{"compound": "LuGa32Al15O72", "space_group": "P3", "method": "HSE06", "calculated band gap [eV]": 5.46}
{"compound": "ordered Mg0.75Zn0.25Te", "space_group": "Pmn21, #31", "method": "HSE06", "calculated band gap [eV]": 2.98}
{"compound": "Y8Sc18SnN27", "space_group": "P-3m1", "method": "r2SCANh", "calculated band gap [eV]": 0.00}
{"compound": "Mg5VO6", "space_group": "C2/m, #12", "method": "HSE06", "calculated band gap [eV]": 3.31}
{"compound": "wurtz-stannite Cu2CdSiS4", "experiment": "band gap = 2.52 eV (powder, UV/Vis/NIR diffuse reflectance)", "method": "DD-r2SCANH with spin-orbit coupling", "calculated band gap [eV]": 2.51}
{"compound": "IrAl5", "space_group": "I4/mcm, #140", "method": "r2SCAN", "calculated band gap [eV]": 0.00}
{"compound": "Pt32C", "space_group": "Pm-3m, #221", "system": "treated as non-magnetic", "method": "r2SCAN", "calculated band gap [eV]": 0.00}
{"compound": "Ga6Ge5", "space_group": "R-3c, #167", "method": "HSE06", "calculated band gap [eV]": 0.09}
{"compound": "InTaS2", "space_group": "P-6m2, #187", "method": "HSE06 with spin-orbit coupling", "calculated band gap [eV]": 0.00}
{"compound": "Cd6PdO8", "space_group": "Fm-3m, #225", "method": "r2SCAN+rVV10", "calculated band gap [eV]": 0.56}
{"compound": "Ba4Bi2O", "space_group": "I4/mmm, #139", "method": "HSE06", "calculated band gap [eV]": 1.08}
{"compound": "CaGa2O4", "space_group": "Fd-3m, #227", "method": "HSE06", "calculated band gap [eV]": 4.56}
{"compound": "Cu3AsTe4", "space_group": "Cm", "method": "r2SCAN+rVV10", "calculated band gap [eV]": 0.00}
{"compound": "La3Ag3Sb4", "space_group": "I-43d", "method": "HSE06", "calculated band gap [eV]": 0.82}
{"compound": "Tb2Ni12Ge7", "space_group": "P-6, #174", "method": "r2SCAN", "remark": "4f levels left out", "calculated band gap [eV]": 0.00}
{"compound": "GaAlTe3", "space_group": "Cc, #9", "method": "HSE06", "calculated band gap [eV]": 1.42}
{"compound": "InGaTe", "space_group": "Cmcm, #63", "method": "HSE06", "calculated band gap [eV]": 0.00}
{"compound": "Cd4BeSe5", "space_group": "I-4", "method": "HSE06", "calculated band gap [eV]": 1.92}
{"compound": "Ga3AlP4", "space_group": "I-42m", "method": "DD-RSH-CAM with spin-orbit coupling", "calculated band gap [eV]": 2.33}
{"compound": "CuAu-ordered Ga0.5Al0.5As", "method": "G0W0 with spin-orbit coupling", "calculated band gap [eV]": 2.02}
{"compound": "Nb3Bi", "space_group": "Pm-3n, #223", "experiment": "band gap = 0 eV (A15, a metal, no gap)", "method": "HSE06 with spin-orbit coupling", "calculated band gap [eV]": 0.00}
{"compound": "Cd2ZnSe2S", "space_group": "Cmc21, #36", "method": "DD-RSH-CAM with spin-orbit coupling", "calculated band gap [eV]": 2.50}
{"compound": "Co2Rh3", "space_group": "R-3m", "method": "r2SCAN", "calculated band gap [eV]": 0.00}
{"compound": "PbRu3O8", "space_group": "Immm", "method": "r2SCAN", "calculated band gap [eV]": 0.13}